Simulation summary

| formula | space group | case | observed | method | remark | result |
|---|---|---|---|---|---|---|
| trigonal TiNb₃S₄Se₄ | P3m1 | under 6 GPa pressure | - | HSE06+D3(BJ) | - | electronic density of states near the Fermi level (within about 0.4 eV) 0.217 states/eV per atom; near-E_F spin polarization -45.79 %; maximum spin magnetic moment on a single atom 0.525 Bohr magnetons |
| rhombohedral La₂AlGaO₆ | R3̄ | - | - | HSE | - | calculated smallest direct gap 6.005 eV; median photon energy of the optical transitions 10.90 eV |
| Co2Ni7 | P-31m | - | - | PET-OMat-S (machine-learned potential) | - | ΔE_f 0.00 eV atom⁻¹ |
| MoIr3 | P63/mmc | +1.5% uniaxial strain along [1-100] | - | HSE | - | electronic density of states near the Fermi level (within about 0.2 eV) 0.475 states/eV per atom; strain-induced change in total energy 5.385 meV per atom; σ_uniaxial (tensile > 0) 8.298 GPa |
| orthorhombic Co₃Ni₃Pd₂ | Pmmm | - | - | PBEsol+DMFT | - | calculated band gap E_g 0.00 eV |
| monoclinic Fe₂Pt₆CuAg | Cm | - | - | rSCAN | doubtful: it includes the strain energy of another functional's geometry | ΔE_f -0.17 eV atom⁻¹ |
| cubic ScIr₂Cd | Fm3̄m | - | - | optB86b-vdW | - | atomic volume 16.6 Å³ per atom |
| tetragonal Pb₃Zn₃S₂Te₄ | P4mm | - | - | PET-OMat-S (machine-learned potential) | - | lowest zone-center optical phonon frequency (negative if imaginary) -148.8 cm⁻¹ |
| AlB2-type yttrium diboride | P6/mmm | - | volume = 12.12 Å³/atom (diffraction) | rMS-RPBEl | - | atomic volume 12.2 Å³ per atom |
| tetragonal PbTaNO₂ | P4/mmm | keeping the BaTaNO₂ lattice | - | r²SCAN | - | θ_D from elastic constants 442.6 K |
| rhombohedral ordered Sn₀.₂₅Ge₀.₇₅Te | R3̄m | - | - | r²SCAN | - | atomic volume 28.0 Å³ per atom |
| SnGeS2Se2 | Cm | +2% biaxial strain in the (100) plane, other dimensions held | - | r2SCAN+D3(BJ) | doubtful | hole effective mass m_h* harmonically averaged over directions 1.161 m₀ |
| CuAlF4 | P-43m | - | - | GGA-PBEsol | without LO-TO splitting | highest-frequency Γ mode without LO–TO splitting 744 cm⁻¹ |
| monoclinic Mg₂ZrMnN₄ | P2/m | - | - | r²SCAN | - | hole effective mass m_h* harmonically averaged over directions 0.552 m₀; maximum spin magnetic moment on a single atom 2.968 Bohr magnetons |
| cubic Ag₁₂In₃Sn | Im3̄m | - | - | r²SCAN | - | ρ 9.866 g/cc; mean NN distance 2.961 Å; lattice parameter along the a axis 8.395 Å; ⟨d_NN⟩ (Sn site, 12-fold coordination) 2.976 Å |
| rhombohedral ScCsSe₂ | R3̄m | - | - | GGA-PBEsol | - | m_e* 0.50 m₀ |
| trigonal TlMgBiI₆ | P312 | - | - | r²SCAN | - | calculated smallest direct gap 2.990 eV |
| monoclinic ZnWSe₄ | P2/c | - | - | GGA-PBEsol | - | average distance from the Se site to its first coordination shell 2.506 Å |
| tetragonal VHfS₄ | I4̄ | alternating spin-up and spin-down (101) planes | - | HSE | - | maximum spin magnetic moment on a single atom 1.028 Bohr magnetons |
| rhombohedral GeAs₂Te₄ | R3̄m | +1% (0001) biaxial strain | - | r2SCAN+rVV10 | - | strain-induced change in total energy 1.618 meV per atom; avg. in-plane stress (+ = tension) 0.939 GPa |
| tetragonal CoPtNi₂Cu₄ | I4mm | - | - | r²SCAN | - | C44 92.56 GPa; maximum spin magnetic moment on a single atom 2.117 Bohr magnetons |
| monoclinic Cr₅NiTe₈ | P2/m | -1.5% (001) biaxial strain | - | GGA-PBEsol | - | net magnetization 1.01 μB/atom |
| tetragonal TiNbWRu₃ | P4mm | - | - | r²SCAN | - | ΔE_f -0.28 eV atom⁻¹ |
| monoclinic CoNi₄Si₁₀ | C2/m | -2% strain applied along the [001] axis | - | GGA-PBEsol | - | electronic density of states near the Fermi level (within about 0.4 eV) 0.233 states/eV per atom; strain-induced change in total energy 4.495 meV per atom; σ_uniaxial (tensile > 0) -5.495 GPa |
| monoclinic lead(IV) fluoride | C2/c | - | - | rVV10 | doubtful | hole effective mass m_h* harmonically averaged over directions 2.909 m₀ |
| tetragonal Mg₂Sc₂Li | I4/mmm | +1% (100) biaxial strain | - | WC | - | electronic density of states near the Fermi level (within about 0.2 eV) 1.061 states/eV per atom |
| Nb2CoIrCu8 | P-4m2 | on the lattice of Nb2CoIrNi8 | - | r²SCAN | doubtful | electronic density of states near the Fermi level (within about 0.4 eV) 0.390 states/eV per atom |
| HgMoO4 | P2/c | - | - | GGA-PBEsol | - | extinction coefficient at 193 nm 1.086; directionally averaged long-wavelength refractive index 2.642 |
| monoclinic Sn₄Ge₄SeSTe₆ | Pm | -1% (001) biaxial strain | - | HSE | - | longest Sn bond length in the first coordination shell 3.420 Å; strain along the (001) plane normal 1.331 % |
| trigonal Pb₂Sb₂S₃Po₂ | P3̄m1 | - | - | rVV10 | - | isotropic shear modulus μ (Hill approximation) 21.92 GPa; polycrystalline Young's modulus (Hill) 56.10 GPa; C11 80.75 GPa; C12 25.92 GPa; C13 29.61 GPa; C33 54.96 GPa |
| tetragonal BaCa₂GaO₄F | I4/mcm | -1% (001) biaxial strain | - | r²SCAN | - | atomic volume 13.5 Å³ per atom |
| monoclinic CuScAlSe₂Te₂ | C2 | - | - | WC | - | electronic density of states near the Fermi level (within about 0.2 eV) 0.233 states/eV per atom |